Calculated properties

According to r²SCAN, KLaRu2O6 (space group Amm2) has a cell volume per atom of 12 Å3/atom. According to AM05, AuCu5Sn6 (space group P-3m1) (-1.5% uniaxial strain along [0001]) has a cell volume per atom of 19 Å3/atom. At the PET-MAD-S 1.6 (machine-learned potential) level, HfTiNb2N4 (space group P2/m) (-0.75% biaxial strain in the (001) plane) shows a cell volume per atom of 11 Å3/atom. At the GGA-PBE level, VNbCN (space group P3m1) (+1.5% biaxial strain in the (11-20) plane) shows a cell volume per atom of 10 Å3/atom. According to r²SCAN, hcp Ti (at 12 GPa) has a cell volume per atom of 16 Å3/atom. Experiment gives Ti (P63/mmc) at ambient pressure a volume of 17.64 Å³/atom (diffraction). According to PET-MAD-S 1.6 (machine-learned potential), Li4AgF5 (space group R-3m) (+1% biaxial strain in the (0001) plane) has a cell volume per atom of 9 Å3/atom. According to SevenNet-0+D3(BJ) (machine-learned potential), hexagonal BaTiS3 (space group P6_3/mmc) (+0.5% uniaxial strain along [1-100]) has a cell volume per atom of 22 Å3/atom. Measurements on unstrained BaTiS3 (P63/mmc) find a volume of 22.92 Å³/atom (diffraction). According to RPBE+D3, LiCdB2 (space group P-6m2) (at 6 GPa) has a cell volume per atom of 12 Å3/atom. According to PET-OMat-S (machine-learned potential), YScInN3 (space group P3m1) (+0.8% biaxial strain in the (10-10) plane) has a cell volume per atom of 13 Å3/atom. According to DFT-LDA, ThCd2 (space group P6/mmm) has a cell volume per atom of 24 Å3/atom. At the r2SCAN+rVV10 level, GeSb2Se4 (space group R3m) shows a cell volume per atom of 26 Å3/atom. At the r2SCAN+rVV10 level, In3AlSb4 (space group P3m1) shows a cell volume per atom of 33 Å3/atom.